Calculated properties

Crystal, Symmetry, System, Method, Remark, Result, observed
Hf₃ZrSe₂S₂Te₄, Cm, -, GGA-PBE, doubtful: it includes the strain energy of another functional's geometry, ΔE_mix vs. Cm Hf₃ZrSe₄Te₄ and Cm Hf₃ZrS₄Te₄ 0.147 meV per atom, -
MoSTe, -, two-dimensional (2D) nanosheet, HSE, doubtful, IP 5.80 eV, -
zirconium titanate (ZrTiO₄), I4̄m2, "(100) facet, 7.8-Å-thick slab", HSEsol, -, IP 7.92 eV, -
base-centered orthorhombic (BCO) NiTi, -, -, GGA-PBE, -, volume per atom 13.8 Å3/atom, NiTi (P21/m): volume = 13.70 Å³/atom (diffraction)
MoPb₂, P6₂22, "(0001) facet, 7.6-Å-thick slab", PBEsol0, -, computed Eg 0.00 eV, -
PdSeO3, P21/m, -, GLLB-SC, -, orientationally averaged effective hole mass (harmonic average) 2.394 mₑ, -
Mg3Zn2O5, I4/mmm, "(110) surface, 4.2 Å film", GGA-PBEsol, -, average distance from each atom to its closest neighbor 2.101 angstrom; z_max − z_min of the slab's atomic positions 2.258 angstrom; min. internuclear distance 2.096 angstrom, -
MgZnTe₂, P3m1, "(112̄0) facet, 8.8-Å-thick slab", HSE06@PBE, -, computed Eg 3.07 eV, -
ZnCdIn₄S₈, F4̄3m, -, revTPSS, doubtful: it includes the strain energy of another functional's geometry, formation energy -0.62 eV atom⁻¹, -
Li₂MgPb, P6₃/mmc, "(0001) facet, 8.6-Å-thick slab", GGA-PBEsol, -, average distance from each atom to its closest neighbor 2.843 angstrom; z_max − z_min of the slab's atomic positions 6.689 angstrom; min. internuclear distance 2.798 angstrom, -
Pb₃STe₂, I4/mmm, -, MACE-MPA-0 (machine-learned potential), -, min. optical phonon freq. at Γ (imag. as negative) -83.22 cm-1, -
AuInTe₂, R3m, "(112̄0) facet, 9.1-Å-thick slab", GGA-PBE, -, IP 4.81 eV, -